PBEsol run on AlIn₂N₄Sc in No. 65 finished: volume per atom = 11 Å^3/atom
SevenNet-0 (machine-learned potential) run on CN₂Ta₂W in No. 156 finished: volume per atom = 11 Å^3/atom
revPBE run on rocksalt SrTe in No. 225 finished: volume per atom = 39 Å^3/atom
PBE+D3(BJ) run on brucite (H₂MgO₂) finished: volume per atom = 8 Å^3/atom [experiment: volume 8.15 Å³/atom (diffraction)]
r2SCAN run on Ge3Si in P-4m2, -3% biaxial strain in the (001) plane finished: volume per atom = 21 Å^3/atom
PET-OMAD-S (machine-learned potential) run on zinc-blende BeS in F-43m finished: volume per atom = 14 Å^3/atom
PET-OMat-S (machine-learned potential) run on C₃TaTiW in No. 107 finished: volume per atom = 11 Å^3/atom
PET-OMAD-S (machine-learned potential) run on double perovskite Cs2AgInBr6 in Fm-3m finished: volume per atom = 33 Å^3/atom
PBE run on rocksalt HNa finished: volume per atom = 14 Å^3/atom [experiment: volume 14.53 Å³/atom (diffraction)]
PBE run on B2 AlCo, at 12 GPa finished: volume per atom = 11 Å^3/atom
PBE run on rocksalt BaS finished: volume per atom = 33 Å^3/atom [experiment: volume 32.58 Å³/atom (diffraction)]
BLYP run on Ag₃Sn in No. 221 finished: volume per atom = 21 Å^3/atom [experiment: Ag3Sn (Pmmn): volume 18.49 Å³/atom (diffraction)]
PBE run on TiAgAl2 in P4/mmm finished: volume per atom = 16 Å^3/atom
PET-MAD-S 1.6 (machine-learned potential) run on AsB₃N₂ in No. 119, +1.6% biaxial strain in the (001) plane finished: volume per atom = 8 Å^3/atom
PBEsol run on KF in Fm-3m finished: volume per atom = 19 Å^3/atom [experiment: volume 19.11 Å³/atom (diffraction)]
rev-vdW-DF2 run on TaW2 in Fmmm finished: volume per atom = 16 Å^3/atom